First-principles data

Task: estimate the HSE03 result for Cd substituting for Ga (site 1 of 2) in InGa2AlO6 (Cm) (1 in 6).
Answer: calculated widest gap in the density of states around E_F 3.000 eV, calculated energy gap between occupied and unoccupied states 0.000 eV, total magnetic moment per cell 1 μ_B and maximum atom-resolved spin moment 0.265 μ_B

Q: What does PBE0 give for N on the O site (site 6 of 10) in Ta3VO10 (Pm) (5% N)?
A: The calculated widest gap in the density of states around E_F is 2.207 eV, the calculated energy gap between occupied and unoccupied states is 2.207 eV, the total magnetic moment per cell is 1 μ_B and the maximum atom-resolved spin moment is 0.568 μ_B.

Task: estimate the DFT-PBEsol result for Ge on the P site in aluminum orthophosphate (I-4) (1 in 5).
Answer: calculated widest gap in the density of states around E_F 5.272 eV and calculated energy gap between occupied and unoccupied states 0.000 eV
Experiment gives undoped AlPO4 (phase not stated) an optical gap of 8.1 eV.

Task: estimate the DFT-PBE result for Cl on the O site (next to 1 Ta) in Ba2ScTaO6 (P4/mmm) (1 in 24).
Answer: calculated widest gap in the density of states around E_F 1.455 eV and calculated energy gap between occupied and unoccupied states 0.000 eV
In experiments on undoped Ba2ScTaO6 (Fm-3m), the band gap is 4.66 eV (powder, diffuse reflectance).

Q: What does HSE06@PBE give for neutral interstitial Se in ZrSeF2 (P4/mmm) (32-atom cell)?
A: The calculated widest gap in the density of states around E_F is 1.745 eV and the calculated energy gap between occupied and unoccupied states is 1.745 eV.

Task: estimate the DFT-HSE06 result for N on the O site (site 3 of 3) in ordered Sn0.75Ge0.25O2 (Immm) (1 in 16).
Answer: calculated widest gap in the density of states around E_F 2.795 eV, calculated energy gap between occupied and unoccupied states 2.795 eV and maximum atom-resolved spin moment 0.621 μ_B

Q: What does HSE06@PBE give for In2Al2P3As (P1) (under +0.5% of biaxial strain in the (001) plane (on the ordered crystal's own axes))?
A: The calculated widest gap in the density of states around E_F is 2.261 eV and the calculated energy gap between occupied and unoccupied states is 2.261 eV.

Task: estimate the DFT-HSE06 result for a two-dimensional structure of boron monoarsenide.
Answer: calculated widest gap in the density of states around E_F 1.141 eV and calculated energy gap between occupied and unoccupied states 1.141 eV

Q: What does rSCAN give for a neutral S-on-Sn antisite (next to 6 S) in Sn4S7Se (R3m) (24-atom cell)?
A: The calculated widest gap in the density of states around E_F is 1.203 eV and the calculated energy gap between occupied and unoccupied states is 1.203 eV.

Q: What does DFT-HSE06 give for Mn on the Li site in lithium indate (P4/nmm) (under +1.5% of biaxial strain in the (001) plane (on the ordered crystal's own axes), 25% Mn) (remark: doubtful: the moment doesn't fit the electron count, so bands are partly filled on this k-mesh)?
A: The calculated widest gap in the density of states around E_F is 0.270 eV, the calculated energy gap between occupied and unoccupied states is 0.000 eV, the total magnetic moment per cell is 4.889 μ_B and the maximum atom-resolved spin moment is 4.395 μ_B.
When LiInO2 (I41/amd) is measured, the optical gap is 4.0 eV (from a Tauc plot, at an unstated temperature, by diffuse reflectance, on a powder).

Task: estimate the HSE06@PBE result for Ge4SSeTe2 (Pm).
Answer: calculated widest gap in the density of states around E_F 1.045 eV and calculated energy gap between occupied and unoccupied states 1.045 eV

Task: estimate the PBE0 result for a neutral vacant S site (site 1 of 4) in ordered Cd0.25Zn0.75S (P3m1) (32-atom cell).
Answer: calculated widest gap in the density of states around E_F 3.040 eV and calculated energy gap between occupied and unoccupied states 3.040 eV
When Cd0.25Zn0.75S (alloy, P63mc) is measured, the band gap is 3.2 eV (film, optical absorption).

Task: estimate the DFT-PBE result for Ba3P4 (Cc).
Answer: calculated widest gap in the density of states around E_F 0.491 eV and calculated energy gap between occupied and unoccupied states 0.491 eV

Q: What does HSE06@PBE give for a neutral vacant O site in rutile germanium oxide (24-atom cell)?
A: The calculated widest gap in the density of states around E_F is 1.881 eV and the calculated energy gap between occupied and unoccupied states is 1.881 eV.
As measured, undoped GeO2 (rutile, P42/mnm) has a band gap of 4.68 eV (10 K, optical absorption).

Q: What does PBE0@PBE give for neutral interstitial S in Zn3SSeTe (P3m1) (36-atom cell)?
A: The calculated widest gap in the density of states around E_F is 1.909 eV and the calculated energy gap between occupied and unoccupied states is 1.909 eV.

Task: estimate the DFT-PBE result for Sb substituting for Si in Ge2SiN4 (Fd-3m) (1 in 8).
Answer: calculated widest gap in the density of states around E_F 1.699 eV and calculated energy gap between occupied and unoccupied states 0.000 eV

Q: What does HSE06@PBE give for Ga on the Al site in ordered In0.5Al0.5Sb (P-4m2) (under -2.25% of biaxial strain in the (001) plane, 1 in 8)?
A: The calculated widest gap in the density of states around E_F is 1.216 eV and the calculated energy gap between occupied and unoccupied states is 1.216 eV.

Q: What does HSE06@PBE give for ordered GaTe0.5Se0.5 (P-6m2)?
A: The calculated widest gap in the density of states around E_F is 0.682 eV and the calculated energy gap between occupied and unoccupied states is 0.682 eV.
Experimentally, GaTe0.5Se0.5 (alloy, monoclinic, C2/m) has a band gap of 1.8 eV (nanostructure, photoluminescence).

Task: estimate the DFT-PBEsol result for a neutral interstitial Li atom in rutile (titania) (24-atom cell).
Answer: calculated widest gap in the density of states around E_F 2.122 eV and calculated energy gap between occupied and unoccupied states 0.000 eV
As measured, undoped TiO2 (rutile, P42/mnm) has a band gap of 3.0 eV (direct).

Task: estimate the DFT-PBE result for P on the Se site in a sheet of hafnium(IV) selenide (under -0.8% of biaxial strain in its plane, 12.5% P).
Answer: calculated widest gap in the density of states around E_F 0.297 eV and calculated energy gap between occupied and unoccupied states 0.000 eV

Q: What does PBE0 give for GaAlO3 (R3)?
A: The calculated widest gap in the density of states around E_F is 6.601 eV and the calculated energy gap between occupied and unoccupied states is 6.601 eV.
When GaAlO3 (alloy, R-3c) is measured, the band gap is 6.45 eV (film, XPS energy-loss onset).

Q: What does DFT-PBEsol give for a neutral vacant N site (site 1 of 2) in beta-trisilicon tetranitride (28-atom cell)?
A: The calculated widest gap in the density of states around E_F is 2.275 eV and the calculated energy gap between occupied and unoccupied states is 0.000 eV.
As measured, undoped Si3N4 (amorphous) has a band gap of 5.0 eV (298 K).

Q: What does DFT-PBE give for Cd3S2Se (C2)?
A: The calculated widest gap in the density of states around E_F is 0.302 eV and the calculated energy gap between occupied and unoccupied states is 0.302 eV.

Task: estimate the r2SCAN+D4 result for InGa5N6 (P3m1).
Answer: calculated widest gap in the density of states around E_F 1.042 eV and calculated energy gap between occupied and unoccupied states 1.042 eV

Q: What does HSEsol give for H2MnO2 (C2/m)?
A: The calculated widest gap in the density of states around E_F is 3.018 eV, the calculated energy gap between occupied and unoccupied states is 3.018 eV and the maximum atom-resolved spin moment is 4.585 μ_B.
Experiment gives H2MnO2 (trigonal, P-3m1) an ordered moment of 4.9 μB (for Mn, 4.2 K).

Task: estimate the PBE+D3(BJ) result for neutral interstitial S in ordered WS0.5Se1.5 (P3m1) (24-atom cell).
Answer: calculated widest gap in the density of states around E_F 0.538 eV and calculated energy gap between occupied and unoccupied states 0.538 eV

Task: estimate the DFT-PBE result for Hg substituting for Al (next to 2 As and 2 P) in Al4PAs3 (Amm2) (1 in 32).
Answer: calculated widest gap in the density of states around E_F 1.276 eV and calculated energy gap between occupied and unoccupied states 0.000 eV

Task: estimate the DFT-PBE result for a neutral vacant Al site in ordered Sc0.5Al0.5N (R3m) (28-atom cell).
Answer: calculated widest gap in the density of states around E_F 2.110 eV and calculated energy gap between occupied and unoccupied states 0.492 eV

Task: estimate the DFT-PBEsol result for thortveitite (scandium pyrosilicate).
Answer: calculated widest gap in the density of states around E_F 4.392 eV and calculated energy gap between occupied and unoccupied states 4.392 eV

Task: estimate the DFT-PBE result for a neutral vacant O site (next to 1 Sc and 2 Sn) in Sc4SnO8 (C2/m) (26-atom cell).
Answer: calculated widest gap in the density of states around E_F 1.807 eV and calculated energy gap between occupied and unoccupied states 1.807 eV

Q: What does DFT-r2SCAN give for SnGeSi10 (Cm)?
A: The calculated widest gap in the density of states around E_F is 0.370 eV and the calculated energy gap between occupied and unoccupied states is 0.370 eV.

Q: What does revPBE give for KAgTe (P4/nmm)?
A: The calculated widest gap in the density of states around E_F is 0.971 eV and the calculated energy gap between occupied and unoccupied states is 0.971 eV.